Calculations on cubic dibismuth tetroxide with rSCAN (remark: doubtful: it includes the strain energy of another functional's geometry) yield an E − E_rutile of 76.45 meV/atom. Calculations on YNiSb (F-43m) (-0.8% biaxial strain in the (001) plane) with r2SCAN meta-GGA (remark: doubtful) yield an average electron effective mass of 0.76 m_0. With r2SCAN meta-GGA, we obtain for Cs3AgH4 (Imm2) (remark: doubtful) a hole effective mass mh* harmonically averaged over directions of 1.232 m_0. Calculations on Al₃SiCP₂N (Cm) with r2SCAN meta-GGA yield a volume of 14.7 Å3/atom. With r2SCAN meta-GGA, we obtain for CdY2GaO (P4/mmm) a calculated band-gap energy of 0.00 eV. Calculations on Y₂AuPd₃ (P4mm) (+0.5% strain applied along the [100] axis) with HISS (remark: doubtful) yield a DOS near EF (about ±0.2 eV) of 0.298 states/eV per atom. With optPBE-vdW, we obtain for Y₃PdIn₅ (P6̄2m) (-1.5% strain applied along the [11̄00] axis) a DOS near EF (about ±0.2 eV) of 0.324 states/eV per atom. Calculations on Nb₃In (P4/mmm) with rev-vdW-DF2 (remark: doubtful) yield an avg. Fermi velocity vF of 3.073 10⁵ m/s. Calculations on SrLa₂Se₂F₄ (I4/mmm) with PBEsol+D3 yield a volume of 18.5 Å3/atom. Calculations on tribarium dinitride (P3̄m1) with r2SCAN meta-GGA yield an enthalpy of formation of -0.54 eV per atom. Experiment gives Ba3N2 (phase not stated) a formation enthalpy of -86.9 kcal/mol (298 K). Calculations on tetragonal barium titanium oxide (+2.4% strain applied along the [110] axis) with DFT (PBEsol) yield a volume of 12.8 Å3/atom. As measured, unstrained BaTiO3 (P4mm) has a volume of 12.86 Å³/atom (diffraction). Calculations on FeRh₃Ni₃ (I4mm) with PET-OMat-S (machine-learned potential) yield an enthalpy of formation of 0.03 eV per atom. Calculations on CsAlS₂ (C2/c) (-2.25% strain applied along the [010] axis) with DFT-LDA yield a volume of 27.8 Å3/atom. Calculations on Mg₂SnSiN₄ (I4̄) (-1% strain applied along the [001] axis) with MACE-MPA-0 (machine-learned potential) yield a volume of 12.6 Å3/atom. Calculations on TaV2Ti2Si10 (I4/mmm) with DFT (PBEsol) yield a volume of 13.5 Å3/atom. With r2SCAN meta-GGA, we obtain for Sc₂CrIr₉ (P4/mmm) a volume of 14.7 Å3/atom. With DFT (PBEsol), we obtain for Mg₂Cu₃ZnS₆ (P2/m) a DOS near EF (about ±0.4 eV) of 0.351 states/eV per atom. Calculations on BNH₅Cl (Cmc2₁) with rev-vdW-DF2 yield a strong optical absorption onset E_onset at 10 μm⁻¹ of 6.458 eV, a spectral reflectance at 589 nm of 6.955 %, a real refractive index (589 nm) of 1.716, an extinction coefficient at 589 nm of 0.000, a real refractive index (193 nm) of 2.185 and an extinction coefficient at 193 nm of 0.129. Calculations on C₁₀H₂CuF₁₂O₄ (P1̄) (pressurized to 4 GPa) with DD-r2SCANH yield a net magnetization of 0.03 μB/atom. With optB88-vdW, we obtain for Y2NiZn3 (Pmm2) a volume of 18.7 Å3/atom. Calculations on C₈O₄Se₂ (Pnnm) (pressurized to 0.5 GPa) with revM11 yield a calculated direct band gap of 7.101 eV. With r2SCAN+rVV10, we obtain for IrCo3Al4 (P4/mmm) a DOS near EF (about ±0.2 eV) of 0.439 states/eV per atom. With AM05, we obtain for In₃CdBi (P2₁/m) (remark: doubtful: it includes the strain energy of another functional's geometry) an enthalpy of formation of 0.02 eV per atom. Calculations on CaPt₄Ag (F4̄3m) with HISS yield a volume of 17.7 Å3/atom.